Computed values

Mn3B2 (101) [P4/mbm], 3.8 Å thin film
functional: DFT-HSE06
calculated band gap: 0.00 eV

CaYRh2 (110) [P4/mmm], 9.5 Å thin film
functional: DFT-HSE06
calculated band gap: 0.00 eV

CsRu2P2 [I4/mmm]
functional: DFT-r2SCAN
calculated band gap: 0.00 eV

Pt2Co5Al7 [P2/m]
functional: DFT-PBEsol
calculated band gap: 0.00 eV

Hg3SSe2 (010) [Cc], 6.4 Å thin film
functional: DFT-HSE06
calculated band gap: 1.42 eV

Pd5Ag2Au2Sn3 [Imm2]
functional: DFT-HSE06
calculated band gap: 0.00 eV

Y3ScAg2 (101) [P4/mmm], 13.6 Å thin film
functional: r²SCAN+SOC
calculated band gap: 0.00 eV

Mg3Ge2 [P43212], (101) surface, 9.9 Å film
functional: DFT-HSE06
calculated band gap: 0.00 eV

Sr2NbO4 (100) [I4/mmm], 6.0 Å thin film
functional: DFT-HSE06
calculated band gap: 0.00 eV

MgTiCuIn [P4mm]
functional: DFT-HSE06
calculated band gap: 0.00 eV

CdSbO2Cl [P21/m], (010) surface, 6.0 Å film
functional: HISS+SOC
calculated band gap: 4.14 eV

Ir4SiGe [Pmn21]
functional: HSEsol+SOC
calculated band gap: 0.00 eV

NbRh4Al5 [P4/mmm]
functional: HISS
calculated band gap: 0.00 eV

Ru2Co3 (100) [C2/m], 7.2 Å thin film
functional: DFT-PBEsol
calculated band gap: 0.00 eV

YSc2Al (110) [P4mm], 11.7 Å thin film
functional: HSEsol
calculated band gap: 0.00 eV

Cu2HgGeSSe3 [Cm]
functional: DFT-r2SCAN
remark: doubtful: the gap is so narrow that the bands may be crossed or inverted
calculated band gap: 0.04 eV

AgCu4Al3 [P3m1]
functional: HISS
calculated band gap: 0.00 eV

scheelite-type YVO4 [I41/a], (101) surface, 13.7 Å film
functional: DFT-HSE06
calculated band gap: 4.67 eV
experiment: bulk YVO4 (zircon, I41/amd): band gap 3.8 eV (single crystal, optical absorption and reflectance)

Ta3MoN4 [P2/m], (110) surface, 5.0 Å film
functional: DFT-HSE06
calculated band gap: 0.00 eV

CoTeBr [C2/m], two-dimensional (2D) nanosheet, 2-layer slab
functional: optPBE-vdW
calculated band gap: 0.60 eV

TiSnSSe3 [Cm], two-dimensional (2D) nanosheet, 2-layer slab
functional: HSE06+D3(BJ)
calculated band gap: 0.00 eV

Fr4K2I5Cl [P-3m1]
functional: DFT-HSE06
calculated band gap: 4.55 eV

TaIr3Si2 [P4/mmm]
functional: HISS
calculated band gap: 0.00 eV

CdI2-type zirconium(IV) selenide
functional: HSE06+D3(BJ)
calculated band gap: 0.97 eV
experiment: band gap 1.1 eV (1T)

Ba3CaTe4 [Cmmm]
functional: M06
calculated band gap: 2.87 eV

SrMg2AuGa (100) [I4mm], 8.9 Å thin film
functional: DFT-HSE06
calculated band gap: 0.00 eV

ferberite (FeWO4) [P2/c], (001) surface, 4.9 Å film
functional: BEEF-vdW
remark: doubtful: the gap is so narrow that the bands may be crossed or inverted
calculated band gap: 0.06 eV

ZrPS [P4/nmm], (100) surface, 5.3 Å film
functional: r²SCAN+SOC
calculated band gap: 0.00 eV

aluminum chloride oxide [Pca2_1], two-dimensional (2D) nanosheet, 1L
functional: HSE06+D3
calculated band gap: 5.90 eV

TaB [Fm-3m]
functional: DFT-HSE06
calculated band gap: 0.00 eV
experiment: TaB (Cmcm): band gap 0 eV (a metal, no gap)

V3Ru2 (110) [P4/mmm], 4.2 Å thin film
functional: DFT-HSE06
calculated band gap: 0.00 eV

LiSrBi [Pnma]
functional: WC
calculated band gap: 0.59 eV